Computed values

Within r²SCAN+rVV10, lanthanum gold telluride (LaAuTe2) (space group Pbcm, no. 57) is found to have a bulk modulus of 49 GPa. Within DFT-r2SCAN, the (11-20) surface of Zn2In2O5 (space group R3m) is found to have an adsorption energy of CO on a metal or metalloid ion of -0.36 eV. thallium mercury selenide (Tl2Hg3Se4) (space group C2/c, no. 15) was studied in DFT-HSE06, where its calculated least direct gap equals 1.95 eV. Measurements on it find an optical gap of 1.57 eV (at an unstated temperature). Within DFT-r2SCAN, the (10-11) surface plane of uranium cobalt boride (UCo4B) (space group P6/mmm, no. 191) is found to have a surface energy of 2.4 J/m².